DFT results

Calculations on CdZnS2 [P-4m2] with Stillinger-Weber (force field) yield a V/N of 22 Å³/atom.
In the lab, CdS (F-43m) shows a formation enthalpy of -147.6 kJ/mol (powder, 298 K, oxide melt drop solution calorimetry). With PET-OMat-S (machine-learned potential), we obtain for zinc-blende CdS a ΔE_f of -0.6 eV atom⁻¹.
In experiments on KF (Fm-3m), the band gap is 11.0 eV (NaCl structure, approximate value). Calculations on cubic KF [Fm-3m] with HSE06 yield a computed min. direct gap of 8.360 eV.
With LDA, we obtain for Nb3MoN4 [P-6m2] a computed band-gap energy of 0.0 eV.
Calculations on trigonal CdAg2S2 [P-3m1] with PET-OMat-S (machine-learned potential) yield a wavenumber of the lowest-lying optical phonon at the Brillouin zone centre (negative if imaginary) of 66.65 cm-1.
In the lab, KLiTe (P4/nmm) shows a volume of 30.12 Å³/atom (diffraction). With LDA, we obtain for tetragonal KLiTe [P4/nmm] a V/N of 27 Å³/atom.
Calculations on trigonal RuIr [P-3m1] with LDA (VWN) yield a computed band-gap energy of 0.0 eV.
With PBEsol, we obtain for LaAl2Ge2 [P-3m1] an ab-plane electron-phonon resistivity at room temperature of 15.80 micro-ohm cm, a c-axis ρ_e-ph at room temperature of 85.65 micro-ohm cm, an electron-phonon interaction constant lambda of 0.339 and an electronic MFP λ_e (T = 300 K) of 8.276 nm.
With TASK, we obtain for tetragonal Sr2ZnN2 [I4/mmm] (+2.25% biaxial strain in the (001) plane) (remark: doubtful) a hole effective mass m_h* harmonically averaged over directions of 0.974 m0.
With PET-MAD-S 1.6 (machine-learned potential), we obtain for B2 ZrRu a speed of sound (longitudinal, polycrystalline) of 4.944 km s⁻¹, a polycrystalline transverse sound velocity of 2.603 km s⁻¹ and a Debye temperature derived from elastic moduli of 333.9 K.
Calculations on 3C-Ag with r²SCAN yield a DOS within ~0.4 eV of E_F of 0.260 states/eV per atom.
Calculations on hexagonal close-packed Ca (started as Cmcm) with PBE yield a DOS within ~0.2 eV of E_F of 1.237 states/eV per atom, a Fermi velocity averaged over the Fermi surface of 3.327 10⁵ m/s, a polarization-averaged intraband plasma energy of 3.187 eV, a bare in-plane plasma frequency ω_p,ab of 2.851 eV, an intraband plasma energy for polarisation parallel to the c axis of 3.771 eV and a ρ_0λ averaged over transport directions of 22.18 10⁻¹⁶ Ω m².
Experiment gives Ba2MgWO6 (Fm-3m) a volume of 13.32 Å³/atom (diffraction). With PBEsol, we obtain for cubic double perovskite Ba2MgWO6 a V/N of 13 Å³/atom.
When unstrained YB2 (P6/mmm) is measured, the volume is 12.12 Å³/atom (diffraction). With r²SCAN, we obtain for AlB2-type YB2 [P6/mmm] (+1.5% biaxial strain in the (10-10) plane) a V/N of 12 Å³/atom.
Calculations on rhombohedral InAlSb2 [R3m] with PBEsol yield a density of 5.019 g/cc, a mean nearest-neighbor separation of 2.706 angstrom, an a-axis length of 4.484 angstrom, a lattice parameter c of 21.97 angstrom and an average In-site bond length (4 nearest neighbors) of 2.792 angstrom.
With optB86b-vdW, we obtain for trigonal BeCdSSe [P3m1] (-1.5% biaxial strain in the (0001) plane) an average electron effective mass of 0.14 m0.
With RPBE, we obtain for B3 ZnO (+0.75% biaxial strain in the (001) plane) a strain energy E_s of 0.397 meV/atom and an avg. in-plane stress (+ = tension) of 0.726 GPa.
Calculations on tetragonal MoTaCN [P4/mmm] with PBE yield a V/N of 11 Å³/atom.
With HSE06, we obtain for trigonal ZnSiN2 [P3m1] a computed min. direct gap of 2.042 eV.
With PBEsol, we obtain for rock-salt HfC a DOS within ~0.4 eV of E_F of 0.150 states/eV per atom, a polarization-averaged intraband plasma energy of 3.541 eV and a ρ_0λ averaged over transport directions of 27.29 10⁻¹⁶ Ω m².
With PBE, we obtain for ZrAgCuAl [P4mm] (on the lattice of TiAgCuAl) a computed band-gap energy of 0.0 eV.
With r²SCAN, we obtain for trigonal Hf2VCN2 [P3m1] a ρ × λ parallel to the c axis of 33.80 10⁻¹⁶ Ω m².
With r2SCAN+SOC, we obtain for tetragonal TiWIrCu [P4mm] a computed band-gap energy of 0.0 eV.
Calculations on trigonal In2ScN3 [P-3m1] with PBEsol yield a Debye temperature derived from elastic moduli of 561.2 K.
Measurements on ScAs (Fm-3m) find a resistivity of 219 μΩ cm (powder, 300 K, four-lead). Calculations on NaCl-type ScAs with PBEsol yield an intrinsic resistivity at 300 K of 14 micro-ohm cm.
With LDA, we obtain for Al3BN4 [Cm] a hole effective mass m_h* harmonically averaged over directions of 0.825 m0.
With PBEsol+D3, we obtain for cubic Li3Sb (+3.6% shear strain between [001] and [110]) (remark: doubtful: differences from other cells or methods may come from unequal k-meshes, smearings or other settings) an average electron effective mass of 0.35 m0.
Measurements on AlAs (F-43m) find a volume of 22.67 Å³/atom (diffraction). With r²SCAN, we obtain for wurtzite AlAs [P63mc] a V/N of 23 Å³/atom.
In experiments on RuAl (Pm-3m), the shear modulus is 106 GPa (polycrystal, experimental column of Table 8). In experiments on RuAl (B2, Pm-3m), the Young's modulus is 267 GPa. Calculations on hexagonal RuAl [P6_3/mmc] with PBEsol yield a DOS within ~0.2 eV of E_F of 0.708 states/eV per atom, a Fermi velocity averaged over the Fermi surface of 4.403 10⁵ m/s, an arithmetic mean of the Voigt and Reuss shear moduli of 70.27 GPa, a VRH-averaged elastic modulus E of 189.2 GPa, a c11 of 283.9 GPa and a c12 of 154.5 GPa.
When CuZn (Pm-3m) is measured, the formation enthalpy is -23.9 kJ/mol. Calculations on beta-brass (CuZn) [Pm-3m] with PET-OMAD-S (machine-learned potential) yield a ΔE_f of -0.1 eV atom⁻¹.
Measurements on AgCl (Fm-3m) find a volume of 21.33 Å³/atom (diffraction). Calculations on rock-salt AgCl [Fm-3m] with PBEsol yield a V/N of 20 Å³/atom.
In the lab, CsCl (Pm-3m) shows a Young's modulus of 25 GPa. In the lab, CsCl (cubic, Pm-3m) shows a shear modulus of 10 GPa (polycrystal, 293 K). Calculations on rock-salt CsCl [Fm-3m] with revTPSS yield an arithmetic mean of the Voigt and Reuss shear moduli of 6.11 GPa, a VRH-averaged elastic modulus E of 15.70 GPa, a c11 of 27.18 GPa, a c12 of 4.68 GPa and a c44 of 3.96 GPa.